Compound  Symmetry  Case  Theory  Average volume per atom [Å^3/atom]  experiment
CsRbSr2I6  P4/mmm  at 2 GPa  DFT (PBEsol)  46  -
YHF  F-43m  at 12 GPa  r2SCAN meta-GGA  12  -
Ge5Si3  R3m  -  DFT-LDA  21  -
wurtzite InP  P63mc  -  revPBE  27  InP (F-43m): volume = 25.27 Å³/atom (diffraction)